ZrWGe<sub>2</sub> (P4/mmm), at 5 GPa | DFT (LDA) | density of states within about 0.2 eV of the Fermi level 0.654 states/eV per atom | mean Fermi velocity 4.284 10⁵ m/s
CrCd<sub>2</sub>O<sub>4</sub> (I4/mmm), at 10 GPa | DFT (PBE) | density of states within about 0.2 eV of the Fermi level 0.310 states/eV per atom | spin polarisation near the Fermi level 84.76 % | largest spin moment on one atom 1.754 μB
WTa<sub>3</sub>C<sub>4</sub> (C2/c) | DFT (PBE) | density of states within about 0.4 eV of the Fermi level 0.329 states/eV per atom | energy relative to the C2/m order with 46% unlike pairs 1.394 meV/atom
sodium niobate (R3c), (0001)-plane biaxial strain: +0.8% | DFT (PBEsol) | energy relative to the unstrained cell 0.940 meV/atom | mean in-plane stress, positive in tension 1.847 GPa
ordered CaTi<sub>0.5</sub>Zr<sub>0.5</sub>O<sub>3</sub> (P4/mmm), at 8 GPa | DFT (r2SCAN) | volume 12.2 Å³/atom
NbHf<sub>2</sub>IrO<sub>8</sub> (Cmm2), uniaxial strain ∥ [100]: -2.4% | DFT (LDA) (remark: doubtful) | electron effective mass 0.65 m_e
Mo<sub>2</sub>WTaC<sub>4</sub> (P-6m2), uniaxial strain ∥ [1-100]: -1.5% | PET-OMat-S (machine-learned potential) | volume 12.4 Å³/atom
hexagonal NiCoP (P-62m) | DFT (PBEsol) | volume 10.4 Å³/atom
LaScO3 (P3m1) | SCAN | calculated smallest direct gap 4.251 eV [lab value: LaScO3 (Pnma): band gap = 6.0 eV (onset of optical conductivity)]
Ba2RuTaO6 (P4/mmm), +3% biaxial strain in the (001) plane, other dimensions held | hybrid DFT (HSE06) | calculated band gap 0.00 eV
TaSe2, sheet | DFT (r2SCAN) | density of states within about 0.2 eV of the Fermi level 0.558 states/eV per atom
In<sub>4</sub>Cu (C2/m), at 6 GPa | PW91 | density of states within about 0.2 eV of the Fermi level 0.407 states/eV per atom
Ti<sub>3</sub>NbO<sub>8</sub> (Immm), (001)-plane biaxial strain: -1% | DFT (PBEsol) (remark: doubtful: the average over energy may be far from the value at the Fermi level itself, and can even change the other way) | density of states within about 0.4 eV of the Fermi level 0.346 states/eV per atom
L12 TiAl3 (Pm-3m) | DFT (r2SCAN) | transverse speed of sound in a polycrystal 4.781 km/s | elastic Debye temperature 632.2 K [lab value: TiAl3 (I4/mmm): Debye temperature = 681 K (single crystal, 295 K, from elastic constants, ultrasonic velocities)]
H4Pb2CuO4Cl2 (P4mm), +1% biaxial strain in the (001) plane | DFT (PBEsol) | magnetic moment 0.08 μB/atom
cubic cadmium telluride, uniaxial strain ∥ [111]: +1% | WC | volume 34.6 Å³/atom [lab value: unstrained CdTe (F-43m): volume = 34.01 Å³/atom (diffraction)]
niobium(V) oxide (Pmm2) | revTPSS (remark: doubtful: it includes the strain energy of another functional's geometry) | formation energy -2.56 eV/atom [lab value: Nb2O5 (phase not stated): formation enthalpy = -2.869 eV/atom (298 K)]
CdW<sub>6</sub>SiSe<sub>6</sub> (P-6) | DFT (r2SCAN) (remark: doubtful: it includes the strain energy of another functional's geometry) | formation energy -0.03 eV/atom
ordered AlP<sub>0.5</sub>As<sub>0.5</sub> (Cm), (001)-plane biaxial strain: +0.8% | GFN1-xTB (tight binding) | energy relative to the unstrained cell 1.197 meV/atom | mean in-plane stress, positive in tension 1.097 GPa
perovskite KTO, (001)-plane biaxial strain: -3% | DFT (PBEsol) | energy relative to the unstrained cell 39.94 meV/atom | mean in-plane stress, positive in tension -18.09 GPa
19H-silicon carbide, (11-20)-plane biaxial strain: +2.25% | DFT (PBEsol) | hole mass (harmonic mean over directions) 0.688 m_e | energy relative to the unstrained cell 17.31 meV/atom | mean in-plane stress, positive in tension 11.61 GPa [lab value: unstrained SiC (4H, P63mc): hole mass = 1 m_e (300 K)]
titanium orthosilicate (F-43m) | SevenNet-l3i5+D3(BJ) (machine-learned potential) | volume 20.8 Å³/atom
ZnCaCl<sub>4</sub>, 2D form, same cell size and shape as CaCdCl<sub>4</sub> | PBE+D3(BJ) | ionization potential 7.94 eV
NiPtCoFe (Pmm2), uniaxial strain ∥ [010]: -1.6% | DFT (PBE) | magnetic moment 1.37 μB/atom [lab value: unstrained Fe0.25Co0.25Ni0.25Pt0.25 (alloy, Fm-3m): saturation moment per atom = 1.456 μB (50 K, isothermal magnetization curve)]